{"formula": "Zn3Ge3P4Cl4", "sg": "Imm2", "xc": "vdW-DF", "average electron effective mass [m0]": 0.34}
{"formula": "Ti2W2CoCu3", "sg": "I4mm", "xc": "r²SCAN", "remark": "doubtful: it includes the strain energy of another functional's geometry", "formation energy [eV/atom]": 0.11}
{"formula": "RuNiSi4", "sg": "R-3m", "xc": "SCAN", "mean density of states in a window of roughly ±0.2 eV centred on EF [states/eV per atom]": 0.342}
{"formula": "BaPtP", "sg": "P213", "case": "-3% uniaxial strain along [111]", "xc": "PBEsol", "unit-cell parameter a [angstrom]": 6.502, "ρ [g/cm³]": 8.790, "average nearest-neighbor distance [angstrom]": 2.601, "shortest bond length from P to its first coordination sphere [angstrom]": 2.333, "d_max from P to its first coordination shell [angstrom]": 2.357, "mean lateral strain ε_lat [%]": 0.970, "observed": "unstrained BaPtP (SrSi2-type derivative, P213): a = 6.533 Å"}
{"formula": "Cd4SSe2Te", "sg": "P3m1", "case": "biaxially strained by -1% in the (0001) plane", "xc": "PBEsol", "unit-cell parameter a [angstrom]": 4.288, "c lattice constant [angstrom]": 14.30, "ρ [g/cm³]": 5.596, "average nearest-neighbor distance [angstrom]": 2.610, "shortest bond length from Se to its first coordination sphere [angstrom]": 2.618, "d_max from Se to its first coordination shell [angstrom]": 2.647}
{"formula": "Ba3SrMo4O16", "sg": "P1", "xc": "r²SCAN", "unit-cell parameter a [angstrom]": 5.561, "unit-cell edge length b [angstrom]": 7.418, "c lattice constant [angstrom]": 10.81, "ρ [g/cm³]": 4.860, "average nearest-neighbor distance [angstrom]": 1.925, "shortest bond length from Sr to its first coordination sphere [angstrom]": 2.619}
{"formula": "BaMnSb2", "sg": "I4/mmm", "case": "+5.4% shear strain between [110] and [001]", "xc": "vdW-DF-cx", "remark": "not the ground state", "calculated bandgap [eV]": 0.00}
{"formula": "CuTaS3", "sg": "Pnma", "case": "biaxially strained by +2% in the (001) plane", "xc": "r2SCAN0", "calculated bandgap [eV]": 2.12, "observed": "CuTaS3 (Pnma): optical gap = 1.0 eV (roughly, at an unstated temperature, by diffuse reflectance, on a powder)"}
{"formula": "monoclinic InSe", "sg": "C2/m", "xc": "PBE+D3(BJ)", "calculated bandgap [eV]": 0.59, "observed": "InSe (γ, R3m): band gap = 1.25 eV (single crystal, 298 K, PL peak energy, exfoliated multilayer flake about 20 nm thick, photoluminescence)"}
{"formula": "Ta2O5", "sg": "Cmmm", "case": "-2% [010] uniaxial strain", "xc": "CHGNet 0.3.0 (machine-learned potential)", "minimum optical phonon frequency ω_min at the Γ point (imaginary modes negative) [cm-1]": -68.30}
{"formula": "Ni5AgSn2", "sg": "Amm2", "xc": "PBEsol", "formation energy [eV/atom]": -0.12}
{"formula": "Li2TaNbO6", "sg": "Amm2", "case": "(100)-plane biaxial strain: +4.5%, cell clamped out of plane", "xc": "PBE", "remark": "doubtful", "mh* (harmonic average over directions) [m0]": 4.088}
{"formula": "ScInSe3", "sg": "Cm", "xc": "PBE", "formation energy [eV/atom]": -1.04}
{"formula": "SnGeSe2", "sg": "Pmc21", "xc": "rVV10", "V/N [Å³/atom]": 26.9}
{"formula": "InGaP2", "sg": "P3m1", "case": "biaxially strained by -1.2% in the (0001) plane", "xc": "PBEsol", "relative change in the (0001) interplanar spacing [%]": 0.570}
{"formula": "YSc2N3", "sg": "Cmcm", "case": "-2.25% [010] uniaxial strain", "xc": "PET-OMat-S (machine-learned potential)", "minimum optical phonon frequency ω_min at the Γ point (imaginary modes negative) [cm-1]": 116.4}
{"formula": "ScB3N4", "sg": "C2/m", "xc": "rev-vdW-DF2", "mean bond length between the Sc site and its 3 nearest neighbours [angstrom]": 2.169}
{"formula": "PtCu2Al", "sg": "Cmmm", "xc": "PBE", "V/N [Å³/atom]": 13.7}
{"formula": "MnP-type FeAs", "sg": "Pnma", "case": "biaxially strained by +1.2% in the (010) plane", "xc": "WC", "magnetization M [μB per atom]": 0.00}
{"formula": "InAlN2", "sg": "I-42d", "case": "(001)-plane biaxial strain: +3.6%, cell clamped out of plane", "xc": "PBEsol", "average nearest-neighbor distance [angstrom]": 2.012, "shortest bond length from Al to its first coordination sphere [angstrom]": 1.945, "d_max from Al to its first coordination shell [angstrom]": 1.945}
{"formula": "SnNF", "sg": "F-43m", "xc": "r²SCAN", "V/N [Å³/atom]": 11.9}
{"formula": "B2 LuAu", "sg": "Pm-3m", "case": "-2% biaxial strain in the (111) plane", "xc": "r²SCAN", "V/N [Å³/atom]": 21.2, "observed": "unstrained LuAu (Pm-3m): volume = 21.35 Å³/atom (diffraction)"}
{"formula": "W3CrB8", "sg": "P3m1", "xc": "PBE", "formation energy [eV/atom]": -0.36}
{"formula": "GaIn2BN4", "sg": "Pm", "xc": "PBE", "average electron effective mass [m0]": 0.10}
{"formula": "InGaSb2", "sg": "Cm", "xc": "PBEsol", "shortest bond length from In to its first coordination sphere [angstrom]": 2.792, "d_max from In to its first coordination shell [angstrom]": 2.828}
{"formula": "epsilon-HfH2", "sg": "I4/mmm", "xc": "rev-vdW-DF2", "V/N [Å³/atom]": 8.6, "observed": "volume = 8.77 Å³/atom (diffraction)"}
{"formula": "ZnO", "sg": "P6_3/mmc", "xc": "PBE+D3(BJ)", "formation energy [eV/atom]": -1.18, "observed": "ZnO (phase not stated): formation enthalpy = -84 kcal/mol (fused)"}
{"formula": "Ga3AlN3P", "sg": "P3m1", "case": "applied [11-20]–[1-100] shear of +4.5%", "xc": "PBEsol", "average nearest-neighbor distance [angstrom]": 1.977, "shortest bond length from Ga to its first coordination sphere [angstrom]": 1.950, "d_max from Ga to its first coordination shell [angstrom]": 2.216}
{"formula": "Li6CdCl8", "sg": "Fm-3m", "xc": "RPBE", "Poisson's ratio (Hill)": 0.238, "longitudinal wave speed cL in a polycrystal [km s⁻¹]": 4.007, "transverse elastic wave velocity in the polycrystal [km s⁻¹]": 2.351, "elastic Debye temperature θD [K]": 282.8}
{"formula": "Ge2Sb2Se5", "sg": "P-3m1", "xc": "HSE06@PBE", "calculated minimum direct energy gap [eV]": 0.452}
{"formula": "NaCl-type LaAs", "case": "-0.5% [111] uniaxial strain", "xc": "rSCAN", "V/N [Å³/atom]": 29.7, "observed": "unstrained LaAs (Fm-3m): volume = 29.09 Å³/atom (diffraction)"}
{"formula": "Ge5Si3", "sg": "P3m1", "xc": "GFN1-xTB (tight binding)", "V/N [Å³/atom]": 23.4}